Computed values

| Crystal | Space group | Case | Functional | Remark | Highest phonon wavenumber at q = 0 (without LO–TO splitting) [1/cm] | lab value |
|---|---|---|---|---|---|---|
| MgZnSeTe | P3m1, no. 156 | - | DFT-PBEsol | without LO-TO splitting | 274 | - |
| MoSSe | - | 2D form | SevenNet-0 (machine-learned potential) | without LO-TO splitting | 422 | - |
| Ba₂IrO₄ | I4/mmm, no. 139 | -1.5% uniaxial strain along [100] | DFT (LDA) | without LO-TO splitting | 695 | - |
| rhombohedral Sb | R-3m | +2% biaxial strain in the (0001) plane, other dimensions held | DFT-PBE | without LO-TO splitting | 141 | unstrained Sb (rhombohedral beta-phase (grey arsenic type), R-3m): highest zone-centre phonon = 149.2 cm⁻¹ (Raman spectroscopy) |
| InGaSe₂ | R3m, no. 160 | +2% biaxial strain in the (0001) plane, other dimensions held | DFT (LDA) | without LO-TO splitting | 262 | - |
| Sc₃BSn | Pm3̄m, no. 221 | - | DFT-PBE | without LO-TO splitting | 471 | - |
| HfSSe | - | 2D form, +1.6% biaxial strain in its plane | MACE-MPA-0 (machine-learned potential) | without LO-TO splitting | 281 | - |
| Bi₂Sb₂Se₃Te₃ | Cm, no. 8 | at 3 GPa | PBE+D3(BJ) | without LO-TO splitting | 181 | - |
| cooperite (platinous sulfide) | - | - | PET-OMAD-S (machine-learned potential) | without LO-TO splitting | 462 | - |
| rocksalt zinc monoxide | - | - | PET-OMat-S (machine-learned potential) | without LO-TO splitting | 211 | ZnO (P63mc): highest zone-centre phonon = 551.7 cm⁻¹ (single crystal, 10 K, inelastic neutron scattering) |
| TaPd₃ | Pm3̄m, no. 221 | - | PET-OMat-S (machine-learned potential) | without LO-TO splitting | 191 | - |
| In5P2As3 | Imm2 | - | GFN1-xTB (tight binding) | without LO-TO splitting | 341 | - |